Compound & Symmetry & Theory & Mean atomic volume [Å³/atom] & observed \\
\hline
In2 N5 P1 Si2 Sr2 & P1, No. 1 & r²SCAN & 15.9 & - \\
rubidium hexachlorotitanate & P3̄m1, No. 164 & PET-OMat-S (machine-learned potential) & 29.8 & Rb2TiCl6 (Fm-3m): volume 27.13 Å³/atom (diffraction) \\
MgPbCdCuTe4 & P2/m & PBEsol & 27.3 & - \\
Ba1 Bi1 H1 Hg1 & P4/nmm, No. 129 & PET-MAD-S 1.6 (machine-learned potential) & 25.9 & - \\